First-principles data

formula  space group  system  theory  average volume per atom [Å³ per atom]  experimental value
SnSi5C2  Cm  -  PBE  16.6  -
Cd1 Ga4 O8 Zn1  #216  -  TPSS  11.2  -
double perovskite Ba2FeWO6  #225  +2% isotropic strain within the (001) plane  PBEsol  13.4  unstrained Ba2FeWO6 (Fm-3m): volume 13.46 Å³/atom (diffraction)
face-centered cubic Ta  -  -  PBEsol  18.2  Ta (P-421m): volume 18.41 Å³/atom (diffraction)